Simulation summary

Task: estimate the r²SCAN result for Cd3MgSe4 [Cm, monoclinic].
Answer: computed band gap 1.53 eV

Task: estimate the HSE06 result for In2MgO6Zn2 [R3m, rhombohedral] (-1% equibiaxial strain in (11-20)).
Answer: computed band gap 2.60 eV

Task: estimate the B1WC result for CdMgSSe4TeZn4 [P1, triclinic].
Answer: computed band gap 2.39 eV

Experimentally, O2Si (phase not stated) has a band gap of 8.8 eV (approximate value).
Task: estimate the HSE06 result for O2Si [Ibam, orthorhombic].
Answer: computed band gap 7.49 eV

Q: What does r²SCAN give for In2Nb2NiPdZn2 [P-4m2, tetragonal]?
A: The computed band gap is 0.00 eV.

Task: estimate the GW (G₀W₀@HSE06) result for MgO6WZn2 [R3, rhombohedral].
Answer: computed band gap 4.75 eV

Task: estimate the WC result for ErNaSe2 [R-3m, rhombohedral].
Answer: computed band gap 0.00 eV

Task: estimate the DD-RSH-CAM+SOC result for Al4Ga4Se7Te [P3m1, trigonal] (-2% axial strain in the [11-20] direction).
Answer: computed band gap 1.10 eV

Q: What does OFR2 give for Ir2MgTa [P4/mmm, tetragonal]?
A: The computed band gap is 0.00 eV.

Task: estimate the HSEsol result for Mg3Hg2Te5 [R3m] (at 4 GPa).
Answer: computed band gap 1.43 eV

Task: estimate the r²SCAN result for Al2GaInO6 [R3m, rhombohedral].
Answer: computed band gap 3.05 eV

Experiment gives Se (hexagonal selenium, P3121) at ambient pressure a band gap of 1.8 eV (quoted experimental value).
Task: estimate the r²SCAN+D3(BJ) result for Se [C2/m, monoclinic] (under an applied pressure of 4 GPa).
Answer: computed band gap 0.00 eV

Q: What does LDA give for BGaP2 [P3m1, trigonal] (+1.5% equibiaxial strain in (0001))?
A: The computed band gap is 0.17 eV.

Q: What does PBEsol+SOC give for Nb2Ru [P-3m1, trigonal] (lattice fixed to that of Hf2Ru)?
A: The computed band gap is 0.00 eV.

Task: estimate the vdW-DF3-opt1 result for F6InPt [C2/m, monoclinic].
Answer: computed band gap 0.00 eV

When unstrained BeS (F-43m) is measured, the band gap is 5.5 eV.
Q: What does LDA give for BeS [P-3m1, trigonal] (-1% equibiaxial strain in (0001))?
A: The computed band gap is 3.45 eV.

Task: estimate the HSE06 result for MgBe2Se2S [Cc].
Answer: computed band gap 3.76 eV

Task: estimate the r²SCAN+rVV10 result for Au2Ti3W3 [R32, rhombohedral].
Answer: computed band gap 0.00 eV

Task: estimate the r²SCAN result for NaGaGeO4 [I-4].
Answer: computed band gap 3.98 eV

Task: estimate the LDA result for Ag2O6SiTe [R3, rhombohedral].
Answer: computed band gap 0.60 eV

Task: estimate the HSE06 result for CuHf2NZr [P4/mmm, tetragonal].
Answer: computed band gap 0.00 eV

Q: What does HSE06 give for pyrochlore Hf2Lu2O7?
A: The computed band gap is 4.23 eV.

Task: estimate the PBEsol result for N4Ti4Zr [I4/m, tetragonal] (-1.5% equibiaxial strain in (001)).
Answer: computed band gap 0.00 eV

Q: What does PBEsol give for BaO8Si2Sr2Zn [P-3m1, trigonal]?
A: The computed band gap is 4.49 eV.

Q: What does PBEsol give for Ag2Ba2Br5I [Cm, monoclinic]?
A: The computed band gap is 2.57 eV.

Experiment gives unstrained CMo (NaCl type, Fm-3m) a band gap of 0 eV (a metal, no gap).
Q: What does HISS give for TiP-type CMo (lattice fixed to that of MoN)?
A: The computed band gap is 0.00 eV.

Q: What does HSE06 give for CsO3RbSn2 [R-3m, rhombohedral] (-2.4% equibiaxial strain in (10-10))?
A: The computed band gap is 1.71 eV.

Experiment gives SrHfO3 (cubic perovskite, Pm-3m) a band gap of 6.1 eV.
Task: estimate the LDA result for SrHfO3 [Cmcm].
Answer: computed band gap 3.83 eV

Task: estimate the AM05 result for Pd6Sc4TiV [C2/m, monoclinic].
Answer: computed band gap 0.00 eV

As measured, unstrained AgAlO2 (Pna21) has a band gap of 2.83 eV.
Task: estimate the r²SCAN+rVV10 result for AgAlO2 [P63/mmc, hexagonal] (applied [11-20]–[0001] shear of +3.38%).
Answer: computed band gap 1.88 eV

Q: What does HSE06+D3(BJ) give for Ga2Mg2Se3Te2 [P-3m1, trigonal]?
A: The computed band gap is 1.80 eV.

Q: What does HISS give for Ag4Au [Immm, orthorhombic]?
A: The computed band gap is 0.00 eV.